With GW (G0W0 from PBE), we obtain for GaAlO3 [#161] a calculated E_g of 6.16 eV. As measured, GaAlO3 (alloy, R-3c) has a band gap of 6.45 eV (film, XPS energy-loss onset).